WMo2Ge6 (space group Immm), (010) surface, 8.2 Å film by r2SCAN => surface energy γ 1.6 J m-2
211 MAX phase AlTi2C by revTPSS => DOS within ~0.4 eV of EF 0.388 states/eV per atom
VMoWSe6, two-dimensional crystal by BEEF-vdW => E_vac − E_VBM 5.6 eV
(311)-oriented Ag surface (space group Fm-3m), 7.3 Å thick film by PET-MAD-S 1.6 (machine-learned potential) => surface energy γ 1.1 J m-2 [experimental value: Ag (Fm-3m): mean surface energy 1.1 J/m²]
Sn2GeSi (space group P21/m) by SevenNet-0+D3(BJ) (machine-learned potential) (remark: without LO-TO splitting) => highest phonon wavenumber at q = 0 (without LO–TO splitting) 335 cm^-1
(100)-oriented Sn6Cu2Au3Co surface (space group C2/m), 6.5 Å thick film by r2SCAN+rVV10 => surface energy γ 1.1 J m-2
β-NbBiO4, Gd replacing Bi (GdBi) (6-fold site), 1/4 substitution by HSE06 => calculated largest eigenvalue gap in the neighborhood of the Fermi level 3.684 eV, calculated gap between the highest occupied and lowest unoccupied levels 3.684 eV, cell spin magnetic moment 7 Bohr magnetons, maximum local spin moment 6.844 Bohr magnetons [experimental value: NbBiO4 (P-1): optical gap 3.36 eV (at an unstated temperature, by diffuse reflectance, on a polycrystal)]
GaTi3O (space group Cmcm) by HSE06 => DOS within ~0.4 eV of EF 0.467 states/eV per atom